We ran rVV10 on SnO in Pmn21 (-3% biaxial strain in the (010) plane, other dimensions held) (remark: without LO-TO splitting) and found that its ω_max(Γ) is 450 cm-1.
We ran PBEsol on AlGaLa2O6 in #123 (at 5 GPa) and found that its unit-cell parameter a is 3.792 Å, its cell parameter along the c axis is 7.584 Å, its mass density is 7.166 g cm⁻³, its ⟨dNN⟩ is 2.035 Å, its shortest La–X distance (X in the first shell) is 2.668 Å and its d_max from La to its first coordination shell is 2.695 Å.
When CuPt-ordered Ga2PAs is calculated with PBE, the wavenumber of the lowest-lying optical phonon at the Brillouin zone centre (negative if imaginary) is 69.25 cm-1.
We ran r2SCAN+D3(BJ) on NbMg14Ca in #187 (-0.8% biaxial strain in the (0001) plane) and found that its electronic density of states near the Fermi level (within about 0.4 eV) is 0.559 states/eV per atom, its E_strain is 0.930 meV atom⁻¹ and its ⟨σ∥⟩ (tension positive) is -0.886 GPa.
When GeSi4C5 in I-4 (-3% uniaxial strain along [110], other dimensions held) is calculated with LDA, the orientationally averaged effective hole mass (harmonic average) is 0.512 mₑ, the E_strain is 14.37 meV atom⁻¹ and the σ_uniaxial (tensile > 0) is -15.14 GPa.
When InScYN3 in #156 (+2.4% shear strain between [11-20] and [0001]) is calculated with PBE (remark: doubtful), the orientationally averaged effective hole mass (harmonic average) is 0.524 mₑ.
When Mo2WNbSe8 in #25 is calculated with PBEsol (remark: doubtful), the electronic density of states near the Fermi level (within about 0.4 eV) is 0.282 states/eV per atom.
When BiTeCl in #186 (-0.75% uniaxial strain along [0001]) is calculated with MACE-MPA-0+D3(BJ) (machine-learned potential), the volume per atom is 32 Å³/atom.
We ran PBEsol on SiC3 in #44 and found that its mass density is 3.306 g cm⁻³, its ⟨dNN⟩ is 1.624 Å, its unit-cell parameter a is 2.778 Å, its unit-cell edge length b is 9.424 Å, its cell parameter along the c axis is 4.920 Å and its average of the 4 shortest interatomic distances from the Si site is 1.872 Å.
We ran CHGNet 0.3.0 (machine-learned potential) on Cs2NaAlF6 in Fm-3m and found that its longitudinal sound velocity vl (polycrystalline) is 3.828 km s⁻¹, its polycrystalline shear wave velocity is 1.818 km s⁻¹ and its Debye temperature derived from elastic moduli is 238.6 K.
We ran RPBE on SnZn2Cd in #216 and found that its volume per atom is 22 Å³/atom.
We ran PBEsol on TiHf2N2O in #139 and found that its volume per atom is 11 Å³/atom.
We ran LDA on ZrVSiN in R3m and found that its volume per atom is 13 Å³/atom.
We ran RPBE on HgAuNa in #187 and found that its wavenumber of the lowest-lying optical phonon at the Brillouin zone centre (negative if imaginary) is 18.48 cm-1.
We ran PBEsol on Ge-IV (+3% biaxial strain in the (110) plane, other dimensions held) and found that its electronic density of states near the Fermi level (within about 0.2 eV) is 0.207 states/eV per atom, its E_strain is 17.42 meV atom⁻¹ and its ⟨σ∥⟩ (tension positive) is 4.158 GPa.
When Ge2InSbTe5 in P3m1 is calculated with rev-vdW-DF2, the electronic density of states near the Fermi level (within about 0.2 eV) is 0.331 states/eV per atom.
When Rb2ScAgBr6 in Fm-3m is calculated with PBE, the volume per atom is 34 Å³/atom.
When NbTiS4 in #115 is calculated with MACE-MPA-0 (machine-learned potential), the volume per atom is 18 Å³/atom.
We ran r2SCAN+rVV10 on InTlS3 in #160 (+2% biaxial strain in the (0001) plane, other dimensions held) and found that its calculated band gap is 0.2 eV.
When AlTi in #129 is calculated with PBEsol, the volume per atom is 16 Å³/atom.
When BiMn2Cl in #156 (at 1.5 GPa) is calculated with PBE, the volume per atom is 23 Å³/atom.
We ran PET-OMat-S (machine-learned potential) on Al3Ni9C in #123 (-2.4% biaxial strain in the (001) plane) and found that its E_strain is 10.43 meV atom⁻¹ and its ⟨σ∥⟩ (tension positive) is -6.471 GPa.
When Bi2RuFeO6 in R3 (-2.4% biaxial strain in the (0001) plane) is calculated with PBEsol, the electronic density of states near the Fermi level (within about 0.2 eV) is 0.661 states/eV per atom, the spin polarization near the Fermi level is 28.60 %, the maximum local spin moment is 3.592 μ_B, the E_strain is 9.826 meV atom⁻¹ and the ⟨σ∥⟩ (tension positive) is -5.164 GPa.
We ran PBEsol on wurtzite CdSe (+1.5% biaxial strain in the (0001) plane) and found that its strain component in the direction normal to (0001) is -1.363 %.
When HfSi3O8 in #5 (-0.8% uniaxial strain along [001]) is calculated with PET-OMAD-S (machine-learned potential), the E_strain is 0.131 meV atom⁻¹ and the σ_uniaxial (tensile > 0) is -0.284 GPa.
When ilmenite-type MnCoO3 (-0.8% biaxial strain in the (0001) plane) is calculated with PBEsol (remark: not the ground state), the volume per atom is 9 Å³/atom.
We ran PBEsol on AuSrSi3 in #107 (+2.25% biaxial strain in the (001) plane) (remark: doubtful) and found that its E_strain is 8.528 meV atom⁻¹.
We ran PBEsol on Ni4Pt3Ge3Si in #156 (+1.6% biaxial strain in the (0001) plane) and found that its volume per atom is 14 Å³/atom.
When MgBaAsCl in #129 is calculated with SCAN, the electronic density of states near the Fermi level (within about 0.2 eV) is 0.107 states/eV per atom.
When CrWTaAsP2 in #8 is calculated with MACE-MPA-0 (machine-learned potential), the E_form is -0.4 eV per atom.
We ran WC on NbGaC2 in #186 (+3% biaxial strain in the (11-20) plane, other dimensions held) and found that its calculated band gap is 0.3 eV.
When TiS3 in #11 is calculated with PET-MAD-S 1.6+D3(BJ) (machine-learned potential), the volume per atom is 18 Å³/atom. In experiments on it, the volume is 18.12 Å³/atom (293 K, diffraction).